Computed values

| compound | symmetry | case | functional | remark | result | measured |
|---|---|---|---|---|---|---|
| MgScPtSi | P63mc | -4.5% uniaxial strain along [1-100], other dimensions held | revPBE | - | D(E) averaged from about 0.2 eV below to about 0.2 eV above E<sub>F</sub> 0.417 states/eV per atom | - |
| RuCoNiGe6 | P3m1 | - | GGA-PBEsol | - | D(E) averaged from about 0.2 eV below to about 0.2 eV above E<sub>F</sub> 0.440 states/eV per atom | - |
| L10 AuCu | P4/mmm | +1% biaxial strain in the (001) plane, other dimensions held | PBE+SOC | - | D(E) averaged from about 0.2 eV below to about 0.2 eV above E<sub>F</sub> 0.307 states/eV per atom | - |
| L21 MnFe<sub>2</sub>Al | - | +2.4% uniaxial deformation along [110] | GGA-PBEsol | not the ground state; doubtful | D(E) averaged from about 0.2 eV below to about 0.2 eV above E<sub>F</sub> 0.480 states/eV per atom; spin polarization P close to the Fermi level 82.56 % | - |
| Ge7Sn | Amm2 | - | r2SCAN+D3(BJ) | doubtful | D(E) averaged from about 0.2 eV below to about 0.2 eV above E<sub>F</sub> 0.015 states/eV per atom | - |
| Pt<sub>3</sub>S<sub>2</sub>Se<sub>4</sub> | #164 | - | rev-vdW-DF2 | doubtful | D(E) averaged from about 0.2 eV below to about 0.2 eV above E<sub>F</sub> 0.183 states/eV per atom | - |
| niccolite (NiAs) | - | - | LDA | - | D(E) averaged from about 0.2 eV below to about 0.2 eV above E<sub>F</sub> 0.556 states/eV per atom; mean Fermi velocity ⟨v<sub>F</sub>⟩ 5.772 10⁵ m/s | - |
| HfTa<sub>4</sub>C<sub>5</sub> | #12 | - | optB88-vdW | - | D(E) averaged from about 0.2 eV below to about 0.2 eV above E<sub>F</sub> 0.275 states/eV per atom | - |
| TiIrO<sub>4</sub> | #65 | under +1.8% shear between [010] and [100] | PW91 | - | D(E) averaged from about 0.2 eV below to about 0.2 eV above E<sub>F</sub> 0.382 states/eV per atom; strain-induced change in total energy 0.323 meV atom⁻¹; τ 0.532 GPa | - |
| Ag<sub>2</sub>I<sub>3</sub> | #167 | 8 GPa | RPBE | - | D(E) averaged from about 0.2 eV below to about 0.2 eV above E<sub>F</sub> 0.797 states/eV per atom | - |
| diamond cubic Sn | - | +1.6% uniaxial deformation along [001] | GGA-PBEsol | - | D(E) averaged from about 0.2 eV below to about 0.2 eV above E<sub>F</sub> 0.069 states/eV per atom; strain-induced change in total energy 1.071 meV atom⁻¹; stress along the uniaxial loading direction (positive for tension) 0.636 GPa | - |
| hcp Ag | P63/mmc | +0.75% biaxial strain in the (11-20) plane | LDA | - | D(E) averaged from about 0.2 eV below to about 0.2 eV above E<sub>F</sub> 0.294 states/eV per atom; mean Fermi velocity ⟨v<sub>F</sub>⟩ 13.01 10⁵ m/s | - |
| L12 AlPt<sub>3</sub> | - | - | GGA-PBEsol | - | D(E) averaged from about 0.2 eV below to about 0.2 eV above E<sub>F</sub> 0.656 states/eV per atom; mean Fermi velocity ⟨v<sub>F</sub>⟩ 3.868 10⁵ m/s | - |
| cubic VC | - | - | GGA-PBE | - | D(E) averaged from about 0.2 eV below to about 0.2 eV above E<sub>F</sub> 0.571 states/eV per atom; mean Fermi velocity ⟨v<sub>F</sub>⟩ 4.620 10⁵ m/s | - |
| BiFeO3 | R3m | at 2.5 GPa | GGA-PBEsol | doubtful | D(E) averaged from about 0.2 eV below to about 0.2 eV above E<sub>F</sub> 0.584 states/eV per atom; largest single-site spin moment (m<sub>max</sub>) 2.395 Bohr magnetons | BiFeO3 (rhombohedrally distorted perovskite, R3c) at ambient pressure: ordered moment = 4.11 μB (single crystal, for Fe) |
| SiPbN<sub>2</sub>F<sub>2</sub> | #65 | 2.5 GPa | AM05 | doubtful | D(E) averaged from about 0.2 eV below to about 0.2 eV above E<sub>F</sub> 0.365 states/eV per atom | - |
| orthorhombic NiGe | #62 | +3% biaxial strain in (001), no Poisson relaxation | RPBE+SOC | - | D(E) averaged from about 0.2 eV below to about 0.2 eV above E<sub>F</sub> 0.306 states/eV per atom | - |
| ordered ZnSe<sub>0.5</sub>Te<sub>0.5</sub> | #166 | - | LDA | - | D(E) averaged from about 0.2 eV below to about 0.2 eV above E<sub>F</sub> 0.321 states/eV per atom; mean Fermi velocity ⟨v<sub>F</sub>⟩ 6.429 10⁵ m/s | - |
| Fe<sub>5</sub>Ni | #65 | 7.5 GPa | GGA-PBE | - | D(E) averaged from about 0.2 eV below to about 0.2 eV above E<sub>F</sub> 1.094 states/eV per atom; spin polarization P close to the Fermi level -26.18 %; largest single-site spin moment (m<sub>max</sub>) 2.522 Bohr magnetons | - |
| AgGaSSe | - | two-dimensional crystal | PBE+D4 | - | D(E) averaged from about 0.2 eV below to about 0.2 eV above E<sub>F</sub> 0.641 states/eV per atom | - |
| Ba<sub>2</sub>BiNbO<sub>6</sub> | #123 | - | GGA-PBE | - | D(E) averaged from about 0.2 eV below to about 0.2 eV above E<sub>F</sub> 0.120 states/eV per atom | - |
| TiNb4CN4 | C2/m | - | GGA-PBEsol | - | D(E) averaged from about 0.2 eV below to about 0.2 eV above E<sub>F</sub> 0.412 states/eV per atom | - |
| ordered Sn<sub>0.25</sub>Si<sub>0.25</sub>Ge<sub>0.5</sub> | #42 | (001)-plane biaxial strain: +3% | GGA-PBEsol | - | D(E) averaged from about 0.2 eV below to about 0.2 eV above E<sub>F</sub> 0.097 states/eV per atom; strain-induced change in total energy 13.69 meV atom⁻¹; mean in-plane stress (negative in compression) 2.670 GPa | - |
| Fe<sub>3</sub>Co<sub>2</sub> | #69 | (100)-plane biaxial strain: -2% | GGA-PBEsol | - | D(E) averaged from about 0.2 eV below to about 0.2 eV above E<sub>F</sub> 1.223 states/eV per atom; spin polarization P close to the Fermi level -35.56 %; largest single-site spin moment (m<sub>max</sub>) 2.361 Bohr magnetons; strain-induced change in total energy 6.054 meV atom⁻¹; mean in-plane stress (negative in compression) -3.849 GPa | - |